D022 VAl3
functional: GGA-PBE
volume: 14.7 Å³/atom

MgZnSSe (P3m1), at 6 GPa
functional: MS2
volume: 20.9 Å³/atom

B2AlN3 (P3m1)
functional: GGA-PBE
volume: 7.5 Å³/atom

InAl2As3 (P3m1)
functional: GFN1-xTB (tight binding)
volume: 23.1 Å³/atom

Ge, at 4.5 GPa
functional: GFN1-xTB (tight binding)
volume: 23.1 Å³/atom
expt.: Ge (Fd-3m) at ambient pressure: volume = 22.63 Å³/atom (diffraction)

AuIn2 (Fm-3m)
functional: GGA-PBEsol
volume: 23.2 Å³/atom
expt.: volume = 22.91 Å³/atom (diffraction)

FeSi-type OsSi (P213)
functional: PET-OMAD-S (machine-learned potential)
volume: 13.3 Å³/atom
expt.: volume = 13.22 Å³/atom (diffraction)

LaAl3 (P63/mmc)
functional: PET-OMat-S (machine-learned potential)
volume: 25.0 Å³/atom

wurtzite ZnS (P63mc), +3% biaxial strain in the (0001) plane
functional: PET-OMat-S (machine-learned potential)
volume: 21.1 Å³/atom
expt.: unstrained ZnS (P63mc): volume = 19.81 Å³/atom (diffraction)

Al3BN4 (P63mc)
functional: GGA-PBEsol
volume: 9.2 Å³/atom

Sc2GaN3 (I4/mmm)
functional: rev-vdW-DF2
volume: 10.9 Å³/atom

rock-salt ScSb (Fm-3m), -1% biaxial strain in the (110) plane
functional: MACE-MPA-0 (machine-learned potential)
volume: 25.2 Å³/atom
expt.: unstrained ScSb (Fm-3m): volume = 25.14 Å³/atom (diffraction)